Simulation summary

1. HfSSe (P3m1, trigonal), two-dimensional (2D) nanosheet, 1 layer: GGA-PBE calculated E<sub>g</sub> (direct) 1.668 eV
2. vulcanite cupric telluride: r2SCAN+D3(BJ) volume 22.4 Å3/atom [measured: volume 22.45 Å³/atom (diffraction)]
3. HfZrS<sub>4</sub> (P2<sub>1</sub>/c, monoclinic), (010) surface, 12.5 Å film: GGA-PBE ionization potential (IP) 6.44 eV
4. 3R-MoSSe (R3m, rhombohedral), two-dimensional (2D) nanosheet, 3 layers: LDA calculated E<sub>g</sub> (direct) 0.646 eV
5. WMo2 (C2/m), (010) surface, 6.6 Å film: EAM (force field) surface formation energy 2.32 J/m^2
6. AlRhTa<sub>2</sub>O<sub>8</sub> (Imm2, orthorhombic): MACE-MPA-0 (machine-learned potential) Debye temperature from elastic constants 504.2 K
7. Ta<sub>3</sub>CN<sub>2</sub> (Ama2, orthorhombic): GGA-PBE volume 11.8 Å3/atom
8. molybdenum (Mo), (001)-oriented film, about 11 Å thick, with Ti for the outermost Mo: GGA-PBEsol average nearest-neighbor distance 2.675 angstrom, vertical height h between the lowest and highest atoms 9.175 angstrom, substituent–host nearest-neighbor distance in the film 2.649 angstrom
9. K<sub>4</sub>NaCl<sub>5</sub> (C2/m, monoclinic), (100) surface, 12.8 Å film: PBE+D3(BJ) CBM depth below vacuum 1.10 eV
10. 1T-PtSSe: rev-vdW-DF2 (remark: doubtful) density of states within about 0.2 eV of the Fermi energy 0.115 states/eV per atom
11. tungsten(IV) telluride (WTe<sub>2</sub>), scandium at the tungsten position in a sheet, 1 in 12: r2SCAN+rVV10 (remark: doubtful) CBM depth below vacuum 4.57 eV
12. cotunnite-type CaH2 (Pnma), (010) surface, 7.1 Å film: HSE06@PBE calculated band-gap energy 4.34 eV
13. Ti2SeS (P-6m2), (11-20) surface, 6.6 Å film: vdW-DF-cx density of states within about 0.2 eV of the Fermi energy 0.718 states/eV per atom
14. BiSbTe<sub>3</sub> (R3m, rhombohedral), two-dimensional (2D) nanosheet, 3 layers: LDA ionization potential (IP) 5.00 eV
15. Li<sub>2</sub>TaNbO<sub>6</sub> (Amm2, orthorhombic): MACE-MPA-0 (machine-learned potential) enthalpy of formation -2.62 eV/atom
16. Bi<sub>2</sub>Br<sub>2</sub>ClI<sub>3</sub>, two-dimensional (2D) nanosheet: GGA-PBE E<sub>mix</sub> (reference: Bi<sub>2</sub>Br<sub>3</sub>I<sub>3</sub> and Bi<sub>2</sub>Cl<sub>3</sub>I<sub>3</sub> sheets of the same type) -0.007 meV atom⁻¹
17. willemite-II trisilicon tetranitride, boron at the silicon position, 1 in 12: GGA-PBEsol a-axis length 6.401 angstrom, mean distance between the dopant and its 4 nearest neighbours 1.602 angstrom, per-atom volume change ΔV/V<sub>0</sub> -2.578 %
18. TaNbN (P31m), Sb substituting for Ta, 16.7% Sb: LDA density of states within about 0.4 eV of the Fermi energy 0.406 states/eV per atom
19. Ba<sub>4</sub>Ru<sub>2</sub>TaNbO<sub>12</sub> (I4/mmm, tetragonal): MACE-MPA-0 (machine-learned potential) volume 14.0 Å3/atom
20. GeSi9 (Cm), neutral Si vacancy (site 9 of 9), 30-atom cell: r²SCAN mean outward NN displacement Δr around the defect -0.134 angstrom, maximum change in position of a host atom 0.205 angstrom
21. L12 ScPd3 (Pm-3m): GGA-PBE (remark: doubtful: it includes the strain energy of another functional's geometry) enthalpy of formation -0.82 eV/atom
22. HfTiSi<sub>2</sub> (Pmc2<sub>1</sub>, orthorhombic), (010) surface, 10.3 Å film: r2SCAN+SOC calculated band-gap energy 0.00 eV
23. PbZnPF (P4/nmm, tetragonal): SevenNet-l3i5 (machine-learned potential) c<sub>44</sub> 5.12 GPa, ν<sub>VRH</sub> 0.409
24. NaInSe<sub>2</sub> (R-3m, rhombohedral): HSE06 calculated E<sub>g</sub> (direct) 2.188 eV